Computed values

[PBE] Cu1 Pd1 Sn8 (C222, orthorhombic), same cell size and shape as PdAuSn8: density of states within about 0.2 eV of the Fermi level = 0.432 states/eV per atom
[PBEsol] Co1 Mn1 O2 (I41/amd, tetragonal): density of states within about 0.2 eV of the Fermi level = 1.008 states/eV per atom, spin polarisation near the Fermi level = -40.66 %, largest spin moment on one atom = 3.924 μB
[PBE+D3(BJ)] V2Mo2O11 (R-3m): volume = 14.1 Å³/atom
[PET-OMat-S (machine-learned potential)] La2 Mn1 O6 Sn1 (C2/m, monoclinic), uniaxially strained by +2% along [100]: volume = 14.1 Å³/atom
[MACE-MPA-0 (machine-learned potential)] Co2 Ni1 Pd1 (P-6m2, hexagonal): bulk modulus = 204 GPa
[PBEsol] CeSb (Fm-3m), -1% biaxial strain in the (001) plane: mean Fermi velocity = 0.763 10⁵ m/s, largest spin moment on one atom = 0.658 μB, energy relative to the unstrained cell = 3.548 meV/atom, mean in-plane stress, positive in tension = -1.815 GPa [lab value: unstrained CeSb (Fm-3m): ordered moment 2.06 μB (for Ce)]
[PBEsol] C8 Nb1 Si7 (P3m1, trigonal): volume = 10.8 Å³/atom
[rigid-ion Morse (force field)] ordered Ba0.25Ca0.75O (C2/m, monoclinic): shear modulus (Hill average) = 50.15 GPa, Young's modulus (Hill average) = 127.6 GPa, Poisson's ratio (Hill average) = 0.272, longitudinal speed of sound in a polycrystal = 6.034 km/s, transverse speed of sound in a polycrystal = 3.377 km/s, elastic Debye temperature = 452.0 K
[r²SCAN] Co1 Fe1 Ni1 Pt1 (Pm, monoclinic): density of states within about 0.4 eV of the Fermi level = 0.786 states/eV per atom, spin polarisation near the Fermi level = -60.36 %, largest spin moment on one atom = 3.054 μB
[r²SCAN] beta-tin Ge (I41/amd): volume = 18.6 Å³/atom [lab value: Ge (Fd-3m): volume 22.64 Å³/atom (298 K, diffraction)]
[PET-OMat-S (machine-learned potential)] chalcopyrite CuGaSe2 (I-42d), at 4 GPa (remark: without LO-TO splitting): highest zone-center phonon = 251 cm-1 [lab value: CuGaSe2 (chalcopyrite, I-42d) at ambient pressure: highest zone-centre phonon 273 cm⁻¹ (single crystal, E mode, Raman)]
[r²SCAN] HfZrTi2O8 (C222), +2% biaxial strain in the (100) plane (remark: doubtful): hole mass (harmonic mean over directions) = 3.094 m_e
[r²SCAN] Ag3 P1 S4 (Pmn21, orthorhombic): electron effective mass = 0.25 m_e
[PBE+D3] Ce1 Hg1 Sn1 (P63mc, hexagonal): magnetic moment = 0.34 μB/atom
[r2SCAN+D4] ordered Al0.75Ga0.25P (P-43m, cubic), -1.6% biaxial strain parallel to (111): calculated band gap = 1.77 eV
[PBEsol] Fe1 Ru1 Si4 (R-3m, rhombohedral): formation energy = -0.36 eV/atom
[PBEsol] Al2 Ni1 Ru1 (P4/mmm, tetragonal): density of states within about 0.2 eV of the Fermi level = 0.352 states/eV per atom, mean Fermi velocity = 5.287 10⁵ m/s
[r²SCAN] Co (Fm-3m): elastic Debye temperature = 511.9 K [lab value: Debye temperature 410 K (cubic)]
[PET-OMAD-S (machine-learned potential)] PtS2, sheet, on the lattice of PtSe2 (remark: without LO-TO splitting): highest zone-center phonon = 323 cm-1
[PBEsol] B3N2As (P3m1): calculated band gap = 0.00 eV
[PBEsol+D3(BJ)] TlGaSeTe (P-6m2): calculated band gap = 0.00 eV
[PBEsol] corundum-type In2O3: volume = 12.8 Å³/atom [lab value: volume 12.61 Å³/atom (diffraction)]
[PBEsol] LaYAl2O6 (I-42m), -4.5% uniaxial strain along [001]: mean transverse strain = 1.508 %
[SevenNet-l3i5 (machine-learned potential)] Ni1 W1 (R-3m, rhombohedral) (remark: doubtful: the cell is unstable against strain in DFT): elastic constant C44 = 87.71 GPa
[PET-OMat-S (machine-learned potential)] Ba1 O6 Sr1 Zr2 (Pmm2, orthorhombic), uniaxially strained by -3% along [100]: energy relative to the unstrained cell = 10.54 meV/atom, uniaxial stress, positive in tension = -7.032 GPa
[HSE06@PBE] Pb2SnO4 (P42/mbc), at 6 GPa: calculated smallest direct gap = 2.985 eV
[PBEsol] Bi1 Mn2 Sb1 Yb1 (P3m1, trigonal), +1.6% [0001] uniaxial strain, lateral dimensions fixed (remark: 4f moments left out): largest spin moment on one atom = 3.748 μB, energy relative to the unstrained cell = 1.259 meV/atom, uniaxial stress, positive in tension = 1.142 GPa [lab value: unstrained Bi1 Mn2 Sb1 Yb1 (alloy, P-3m1): ordered moment 3.5 μB (for Mn, 2 K, neutron diffraction)]
[RPBE] Mo1 N2 Ta1 (P-6, hexagonal) (remark: doubtful: it includes the strain energy of another functional's geometry): formation energy = -0.54 eV/atom
[PET-OMAD-S (machine-learned potential)] B5 N2 P3 (R3m, rhombohedral) (remark: without LO-TO splitting): highest zone-center phonon = 993 cm-1
[HSE06@PBE] Mo2Se3Te (P3m1), P3m1 order with 6% unlike pairs: calculated band gap = 1.00 eV [lab value: Mo2Se3Te (alloy, P63/mmc): optical gap 1.42 eV (1 layer, photoluminescence peak)]
[PBEsol] Nb3 O8 Ru1 (Immm, orthorhombic): volume = 11.3 Å³/atom
[PET-OMat-S (machine-learned potential)] Fe1 O4 Ta1 (F222, orthorhombic), uniaxially strained by -0.8% along [100]: energy relative to the unstrained cell = 0.737 meV/atom, uniaxial stress, positive in tension = -2.173 GPa